PET-OMat-S (machine-learned potential) gives YNi$_{2}$Al$_{3}$ [No. 191] a heat of formation of -0.66 eV per atom. Measurements on unstrained SiC (cubic, F-43m) find a smallest direct gap of 6.0 eV (300 K). HSE06@PBE gives 2H-silicon carbide [No. 186] (strained +1.5% in shear between [1$\bar{1}$00] and [0001]) a calculated minimum direct energy gap of 5.071 eV. PBEsol gives Hf$_{4}$TaC$_{5}$ [No. 139] a density of 13.27 g/cc, an average nearest-neighbor distance ⟨d$_{NN}$⟩ of 2.260 Å, a length of lattice vector a of 3.236 Å, a cell length c of 22.83 Å and an average of the 6 shortest interatomic distances from the Hf site of 2.292 Å. PBEsol gives a two-dimensional structure of molybdenum diselenide (both in-plane lattice constants changed by -1%) a softest optical mode frequency at q = 0 (negative if unstable) of 168.7 cm-1. PBEsol gives magnesium tin nitride [No. 156] a density of 5.071 g/cc, an average nearest-neighbor distance ⟨d$_{NN}$⟩ of 2.043 Å, a length of lattice vector a of 3.416 Å, a cell length c of 5.542 Å and an average distance from the Sn site to its first coordination shell of 1.990 Å. PBE predicts that ZrSiC$_{2}$ [No. 160] has a calculated minimum direct energy gap of 1.000 eV. As measured, LiYF4 (I41/a) has a volume of 11.93 Å³/atom (diffraction). PET-MAD-S 1.6 (machine-learned potential) predicts that yttrium lithium fluoride [No. 166] has a V/N of 12.6 A^3/atom. WC gives Bi2AlFeO6 [R3] (remark: not the ground state) a softest optical mode frequency at q = 0 (negative if unstable) of 99.09 cm-1. RPBE predicts that CsCl-type RuSi [Pm-3m] has a V/N of 12.8 A^3/atom. Measurements on unstrained GaN (P63mc) find a band gap of 3.34 eV. GW (G₀W₀@PBE) gives wurtzite gallium(III) nitride [No. 186] (-1.5% strain along [0001], no Poisson relaxation) a calculated minimum direct energy gap of 3.227 eV. PBE gives CoNiSi$_{4}$ [No. 166] (-2.4% strain along [0001], no Poisson relaxation) an average nearest-neighbor distance ⟨d$_{NN}$⟩ of 2.277 Å, a smallest first-neighbour distance of cobalt of 2.232 Å and a longest Co–neighbour distance in the first coordination sphere of 2.328 Å. PBE gives PtGe$_{4}$ [No. 125] a calculated bandgap energy of 0.00 eV. PBEsol gives ordered Ge$_{0.4}$Si$_{0.6}$ [No. 12] (biaxial ε$_{∥}$ = -2.4%, (001) plane) a mean in-plane stress σ$_{∥}$ (positive = tensile) of -4.122 GPa. PBEsol gives ordered CdS$_{0.5}$Se$_{0.25}$Te$_{0.25}$ [No. 156] a V/N of 27.9 A^3/atom. PBEsol predicts that Cu$_{6}$SeS$_{5}$ [No. 8] has a length of lattice vector a of 6.633 Å, a cell parameter along the b axis of 3.718 Å, a cell length c of 16.24 Å, a density of 5.144 g/cc, an average nearest-neighbor distance ⟨d$_{NN}$⟩ of 2.206 Å and a conventional unit-cell parameter β of 90.23 °. r²SCAN gives calcium zirconium oxide [No. 8] an electron effective mass of 1.21 m_e. LDA gives ordered Cd$_{0.5}$Hg$_{0.5}$Te [No. 156] (uniaxial strain ε = -3% along [11$\bar{2}$0]) a calculated bandgap energy of 0.00 eV. PBEsol predicts that TiTaSi2 [P-6m2] has a Debye temperature from elastic constants of 391.3 K. LDA gives a two-dimensional structure of FePTe$_{3}$ (remark: doubtful: the gap is so narrow that the bands may be crossed or inverted) a calculated bandgap energy of 0.05 eV. MACE-MPA-0 (machine-learned potential) gives Mg$_{2}$LiPd$_{3}$In$_{2}$ [No. 115] a V/N of 17.2 A^3/atom. LDA predicts that VPtTe4 [P2/m] (+1.5% biaxial strain in the (100) plane) has an electronic density of states near the Fermi level (within about 0.2 eV) of 0.712 states/eV per atom, a spin polarization near the Fermi level of 54.70 % and a maximum site-projected spin moment of 1.642 μB. In experiments on TiAl3 (I4/mmm), the bulk modulus is 97 GPa (ultrasonic pulse echo). EAM (force field) gives D022 titanium trialuminide (remark: doubtful: it relaxed to a cell whose proportions differ from the given one's by over 8%) a bulk elastic modulus of 49 GPa. PBEsol gives SiGe [Pmma] (-3% biaxial strain in the (010) plane) a V/N of 20.6 A^3/atom. rVV10 predicts that GeBi$_{3}$SbTe$_{7}$ [No. 156] has a bulk elastic modulus of 36 GPa.